DFT results

formula, space group, case, measured, method, remark, mean atomic volume [A^3/atom]
LaCuTe, P4/nmm, -, -, PET-OMat-S (machine-learned potential), -, 27.6
CdIn2PbO6, R3, -, -, SevenNet-l3i5 (machine-learned potential), -, 13.9
RuO2, P42/mnm, -, volume = 10.45 Å³/atom (diffraction), r²SCAN, -, 10.4
PdNi2Ge4, R-3m, -, -, DFT-LDA, -, 14.8
Sr6AsN, C2/m, -1% [100] uniaxial strain, -, CHGNet 0.3.0 (machine-learned potential), -, 40.5
alpha-magnesium sulfate, -, -, "volume = 11.03 Å³/atom (300 K, diffraction)", GGA-PBEsol, -, 11.0
WMoN, P2/m, -, -, r²SCAN+SOC, -, 12.0
Ca3SiO5, P-43m, -, Ca3SiO5 (Cm): volume = 13.36 Å³/atom (diffraction), BEEF-vdW, -, 14.1
Li2CN2, R-3m, -, Li2CN2 (I4/mmm): volume = 11.78 Å³/atom (diffraction), HSE, -, 10.6
CaIrZn, Imma, -, -, optB86b-vdW, -, 17.9
YbMn2Sb2, P-3m1, -, volume = 26.35 Å³/atom (diffraction), HSE, not the ground state, 27.8
ordered KI0.5Br1.5, C2/m, -, -, GGA-PBEsol, doubtful, 41.0
InAl3SbAs3, P3m1, -, -, HSE, -, 25.8
ordered Zr0.5Ti0.5C, P4/mmm, -, -, HSE, -, 11.5
NbTiMo4, Cmmm, -, -, GGA-PBEsol, -, 15.6
HgBe3S3Se, R3m, -, -, r²SCAN, -, 17.6
magnesium oxide (MgO), Fm-3m, +0.5% [111] uniaxial strain, "unstrained MgO (Fm-3m): volume = 9.35 Å³/atom (300 K, diffraction)", GGA-PBEsol, -, 9.4
Al3As2Sb, I-4m2, -, -, PET-OMAD-S (machine-learned potential), -, 24.9
MgCdZnSe2S, P1, -, -, HISS, -, 24.5
Ca2Pd3Ga, R-3m, -, -, SCAN+rVV10, -, 18.3
Mg2AuNi, P4/mmm, -, -, DFT-LDA, -, 15.0
Hf3NbSn2, Amm2, -, -, GGA-PBEsol, doubtful: it relaxed to a cell whose proportions differ from the given one's by over 8%, 20.5
CdHg2Zn2Te5, R3m, -, -, r²SCAN+D3(BJ), -, 32.0
PtRhIn2, P4/mmm, -, -, r²SCAN, -, 17.0
NaBeAs, P4/nmm, -, NaBeAs (P63/mmc): volume = 18.85 Å³/atom (diffraction), r²SCAN+D3(BJ)-ATM, -, 16.9
Mg3Ir2PdIn3, P-62m, -, -, r²SCAN+SOC, -, 17.7
PdAu5, Cmmm, -, -, GGA-PBEsol, -, 16.5
ordered CuIn0.5Ga0.5, P4/mmm, -, -, HSE12s, -, 16.0
MgZnSn2As4, I-4, -, -, MACE-MPA-0 (machine-learned potential), -, 27.3
ordered Sn0.5Ge0.25Si0.25, P-4m2, -, -, revTPSS, -, 28.1
low cristobalite (silica), -, -, volume = 14.27 Å³/atom (diffraction), GGA-PBEsol, -, 14.9
ordered Cs0.25K0.75Cl, Cmmm, -, -, PET-OMAD-S (machine-learned potential), -, 33.2